Calculated properties

r2SCAN meta-GGA predicts that VMo3N4 (space group No. 187) has a unit-cell parameter a of 2.816 Å and a unit-cell parameter c of 11.24 Å.
In the lab, BiGaO3 (Pcca) shows a = 5.416, b = 5.133, c = 9.937 Å (time-of-flight neutron powder diffraction, on the paper's own axes). r2SCAN meta-GGA predicts that pyroxene-type BiGaO3 has a unit-cell parameter a of 5.432 Å, a b of 5.141 Å and a unit-cell parameter c of 9.969 Å.
DFT (PBEsol) predicts that Zn substituting for Cu (7-fold site) in YCu3P2 (space group P-3m1) (8.33% Zn) (remark: doubtful: the cells may differ in a second way, such as a distortion that only some of them made, so their differences needn't come from the stated change) has a unit-cell parameter a of 3.949 Å, a unit-cell parameter c of 6.549 Å, a mean dopant-site bond length (CN = 7) of 2.637 Å and a relative change in volume per atom of 2.536 %.
r2SCAN meta-GGA predicts that MnFeGa12 (space group No. 38) has a unit-cell parameter a of 8.931 Å, a b of 7.400 Å and a unit-cell parameter c of 6.490 Å.
r2SCAN meta-GGA predicts that Si4Ge3Sn (space group No. 25) has a unit-cell parameter a of 4.002 Å, a b of 8.016 Å and a unit-cell parameter c of 5.655 Å.
Experiment gives TaIr (Pmma) a = 13.661, b = 2.83, c = 4.803 Å (diffraction, on the paper's own axes). r2SCAN meta-GGA predicts that TaIr (space group No. 51) has a unit-cell parameter a of 13.78 Å, a b of 2.862 Å and a unit-cell parameter c of 4.825 Å.
r2SCAN meta-GGA predicts that CdSnBi2 (space group I-42d) has a unit-cell parameter a of 6.764 Å, a unit-cell parameter c of 13.38 Å, a ρ of 7.044 g cm⁻³, a ⟨dNN⟩ of 2.912 Å and a min. internuclear distance of 2.905 Å.
HSE06+D3 gives In2TeSe (space group No. 186) a unit-cell parameter a of 4.176 Å, a unit-cell parameter c of 17.67 Å, a ρ of 5.428 g cm⁻³, a ⟨dNN⟩ of 2.739 Å and an average spacing between adjacent layers of 8.836 Å.
r2SCAN meta-GGA predicts that the point defect Ag_Au (16-fold site) in Au6Cu7 (space group No. 166) (1 in 24) has a unit-cell parameter a of 4.950 Å, a unit-cell parameter c of 26.30 Å, a mean dopant-site bond length (CN = 16) of 2.895 Å and a relative change in volume per atom of 0.013 %.
r2SCAN meta-GGA gives BaNiSnGe2 (space group I4mm) a unit-cell parameter a of 4.617 Å, a unit-cell parameter c of 10.37 Å, a ρ of 6.908 g cm⁻³, a ⟨dNN⟩ of 2.686 Å and a min. internuclear distance of 2.464 Å.
r2SCAN meta-GGA predicts that AlB2P2As (space group Cmc21) has a unit-cell parameter a of 3.440 Å, a b of 18.45 Å and a unit-cell parameter c of 5.705 Å.
r2SCAN meta-GGA predicts that Sr4Mg3Al (space group No. 123) has a unit-cell parameter a of 4.100 Å and a unit-cell parameter c of 16.79 Å.
r2SCAN meta-GGA predicts that the point defect Zn_Cu in KCuTe (space group No. 194) (1 in 8) has a unit-cell parameter a of 4.453 Å, a unit-cell parameter c of 10.18 Å, a mean dopant-site bond length (CN = 3) of 2.643 Å and a relative change in volume per atom of 1.722 %.
r2SCAN meta-GGA gives PdAuSnBi (space group P3m1) a unit-cell parameter a of 4.321 Å, a unit-cell parameter c of 5.655 Å, a ρ of 11.46 g cm⁻³, a ⟨dNN⟩ of 2.785 Å and a min. internuclear distance of 2.754 Å.
r2SCAN meta-GGA gives zinc cyanamide (space group No. 5) a unit-cell parameter a of 10.32 Å, a b of 8.775 Å and a unit-cell parameter c of 5.427 Å.
r2SCAN meta-GGA gives the point defect Sr_K (6-fold site) in K3NO3 (space group No. 108) (4.17% Sr) a unit-cell parameter a of 7.136 Å, a unit-cell parameter c of 10.30 Å, a mean dopant-site bond length (CN = 6) of 2.592 Å and a relative change in volume per atom of -1.282 %.
r2SCAN meta-GGA gives MgSe2 (space group No. 58) a unit-cell parameter a of 5.251 Å, a b of 6.489 Å and a unit-cell parameter c of 4.089 Å.
r2SCAN meta-GGA predicts that the point defect Nb_Cd in chalcopyrite cadmium germanium arsenide (space group No. 122) (1 in 10) has a unit-cell parameter a of 5.961 Å, a unit-cell parameter c of 11.37 Å, a mean dopant-site bond length (CN = 4) of 2.527 Å and a relative change in volume per atom of 0.002 %.
HSE06 hybrid DFT gives Sr2Zr3O8 (space group C2/m) a unit-cell parameter a of 11.85 Å, a b of 6.561 Å, a unit-cell parameter c of 5.481 Å, a ρ of 4.809 g cm⁻³, a ⟨dNN⟩ of 2.133 Å and a lattice angle β of the conventional cell of 110.8 °.
HSE06 hybrid DFT predicts that the point defect Ge_In (site 2 of 2) in monoclinic indium vanadate (space group No. 12) (1 in 4) has a unit-cell parameter a of 10.27 Å, a b of 9.410 Å, a unit-cell parameter c of 7.037 Å, a mean dopant-site bond length (CN = 6) of 2.197 Å and a relative change in volume per atom of -0.224 %.
r2SCAN meta-GGA gives the point defect Sn_Si in HfWSi (space group No. 62) (1 in 8) a unit-cell parameter a of 6.959 Å, a b of 3.529 Å, a unit-cell parameter c of 8.227 Å, a mean dopant-site bond length (CN = 9) of 2.791 Å and a relative change in volume per atom of 2.421 %.
r2SCAN meta-GGA gives the point defect Ag_Mg in Mg2Rh5ZnB2 (space group No. 127) (1 in 8) a unit-cell parameter a of 9.352 Å, a unit-cell parameter c of 2.899 Å, a mean dopant-site bond length (CN = 15) of 2.855 Å and a relative change in volume per atom of 0.196 %.
r2SCAN meta-GGA predicts that Ni3CuAl2 (space group Cmmm) has a unit-cell parameter a of 3.467 Å, a b of 11.27 Å and a unit-cell parameter c of 3.520 Å.
r2SCAN+rVV10 predicts that the point defect Bi_Se (site 3 of 3) in NbMoSe3Te (space group No. 164) (1 in 18) has a unit-cell parameter a of 3.451 Å, a unit-cell parameter c of 26.63 Å, a mean dopant-site bond length (CN = 3) of 2.870 Å and a relative change in volume per atom of 0.844 %.